* HfTiN2 (space group Pmmn), -1.5% biaxial strain in the (001) plane: DFT-PBEsol atomic volume 10 Å³ per atom
* Heusler LiAg$_2$In (space group No. 225): DFT-r2SCAN C44 42.65 GPa, ν (Hill average) 0.370
* W$_3$Mo$_5$N$_8$ (space group No. 156): DFT-PBEsol calculated E$_g$ 0.0 eV
* TiGe$_2$ (space group No. 139): DFT-PBE ΔH$_f$ -0.3 eV per atom
* Rb2SeCl3I3 (space group R3m): DFT (LDA) effective mass of electrons 0.39 m₀
* Ag3Cu3SnGe (space group Pmm2): DFT-PBE calculated E$_g$ 0.0 eV
* 1T-TiSe$_2$, at 6 GPa: GFN1-xTB (tight binding) (remark: doubtful: it relaxed to a cell whose proportions differ from the given one's by over 8%) frequency of the lowest Γ-point optical mode (negative values denote imaginary frequencies) 139.6 cm^-1
* PbCdS2 (space group P3m1): rev-vdW-DF2 ΔH$_f$ -0.6 eV per atom
* VTe$_2$, 2D sheet: DFT-r2SCAN (remark: doubtful) work function 4.6 eV
* Ti$_2$Al$_3$ (space group No. 166): DFT-PBEsol atomic volume 16 Å³ per atom
* rock-salt ZrN (space group No. 225): DFT-r2SCAN electronic DOS in a window of about ±0.4 eV centered on the Fermi energy 0.313 states/eV per atom, Hill-averaged shear modulus G$_H$ 158.6 GPa, Hill-averaged Young's modulus 396.1 GPa, C11 472.4 GPa, C12 204.5 GPa, C13 114.9 GPa [lab value: shear modulus 159 GPa (NaCl type), Young's modulus 510 GPa (fcc), C11 471 GPa (rock salt), C12 88 GPa (rock salt)]
* Nb$_2$VN$_3$ (space group No. 8), +3% uniaxial strain along [001], other dimensions held: DFT-PBE E(ε) − E(0) 14.83 meV atom⁻¹, uniaxial stress σ (positive in tension) 15.19 GPa
* Hf2Zr2SnS10 (space group P-3m1), +1.5% biaxial strain in the (0001) plane: PBE+D3(BJ) hole conductivity effective mass (directional harmonic mean) 0.661 m₀, E(ε) − E(0) 4.553 meV atom⁻¹, average in-plane stress (tensile positive) 2.331 GPa
* Ga$_3$P$_2$As (space group No. 156): r²SCAN0 calculated E$_g$ 3.0 eV
* CoTiSn (space group P63/mmc), +1% biaxial strain in the (10-10) plane: DFT-PBE electronic DOS in a window of about ±0.2 eV centered on the Fermi energy 0.922 states/eV per atom, E(ε) − E(0) 1.500 meV atom⁻¹, average in-plane stress (tensile positive) 1.705 GPa
* HfPd$_4$AuZn$_2$ (space group No. 166): PET-MAD-S 1.6 (machine-learned potential) C11 185.8 GPa, C12 132.9 GPa, C13 95.62 GPa, C33 197.9 GPa, C44 15.21 GPa
* NbSiC2 (space group P63mc): DFT-PBE density ρ 4.849 g cm⁻³, mean nearest-neighbor separation 1.968 Å, cell parameter a 3.209 Å, c 11.13 Å, ⟨d$_{NN}$⟩ (Nb site, 4-fold coordination) 2.084 Å
* YFeNi$_4$C$_8$ (space group No. 216): DFT-PBE electronic DOS in a window of about ±0.4 eV centered on the Fermi energy 0.439 states/eV per atom
* ZnGeSe$_3$, 2D sheet: DFT (LDA) electronic DOS in a window of about ±0.2 eV centered on the Fermi energy 0.330 states/eV per atom
* GeBi$_2$Te$_4$ (space group No. 119): DFT-PBEsol ΔH$_f$ -0.1 eV per atom [lab value: GeBi2Te4 (alloy, R-3m): formation enthalpy -114 kJ/mol (quantitative DTA)]
* Pb2STe (space group R-3m), +0.5% biaxial strain in the (11-20) plane: optB88-vdW atomic volume 32 Å³ per atom
* Pd$_2$Pt$_3$ (space group No. 166): EAM (force field) atomic volume 15 Å³ per atom
* alpha-Ga2O3 (space group R-3c): PBEsol+D3(BJ) (remark: doubtful: it includes the strain energy of another functional's geometry) ΔH$_f$ -2.0 eV per atom [lab value: Ga2O3 (C2/m): formation enthalpy -1089 kJ/mol (298 K, Kubaschewski thermochemical tables)]
* NdLaAl2Si2 (space group Imm2): PET-OMat-S (machine-learned potential) Hill-averaged shear modulus G$_H$ 52.99 GPa, Hill-averaged Young's modulus 130.3 GPa, ν (Hill average) 0.230, longitudinal wave velocity of the polycrystalline aggregate 5.567 km s⁻¹, S-wave velocity of the polycrystalline material 3.299 km s⁻¹, Debye characteristic temperature from elastic data 386.1 K
* Nd$_2$Mn$_2$SiS$_8$ (space group No. 63): DFT-PBE cell parameter a 20.26 Å, unit cell dimension b 5.472 Å, c 9.809 Å
* AlN (space group F-43m), +1% biaxial strain in the (111) plane: DFT-r2SCAN frequency of the lowest Γ-point optical mode (negative values denote imaginary frequencies) 644.2 cm^-1
* CdCuS$_2$ (space group No. 160): PET-OMat-S (machine-learned potential) Hill-averaged shear modulus G$_H$ 14.55 GPa, Hill-averaged Young's modulus 40.49 GPa, C11 82.63 GPa, C12 48.75 GPa, C13 48.77 GPa, C33 102.5 GPa
* ilmenite-type LiAsO$_3$, -1.6% biaxial strain in the (0001) plane: DFT-PBEsol E(ε) − E(0) 7.041 meV atom⁻¹, average in-plane stress (tensile positive) -6.953 GPa
* CoNi2RhAl4 (space group Pmmm): DFT-PBEsol density ρ 6.647 g cm⁻³, mean nearest-neighbor separation 2.484 Å, cell parameter a 2.892 Å, unit cell dimension b 5.782 Å, c 5.784 Å, ⟨d$_{NN}$⟩ (Rh site, 8-fold coordination) 2.546 Å
* YSc$_5$In$_2$N$_8$ (space group No. 160): DFT-r2SCAN hole conductivity effective mass (directional harmonic mean) 0.441 m₀
* Cs2PtC2 (space group P-3m1), -1.5% biaxial strain in the (10-10) plane: DFT-r2SCAN c 5.135 Å, density ρ 5.567 g cm⁻³, mean nearest-neighbor separation 2.215 Å, shortest C nearest-neighbour distance 1.263 Å, largest C–ligand distance in the first coordination shell 1.263 Å, strain along the (10$\bar{1}$0) plane normal 1.563 % [lab value: unstrained Cs2PtC2 (P-3m1): a = 5.63, c = 5.229 Å (diffraction)]
* Ni$_3$Sn$_2$Bi$_2$ (space group No. 8), at 6 GPa: DFT-PBEsol atomic volume 18 Å³ per atom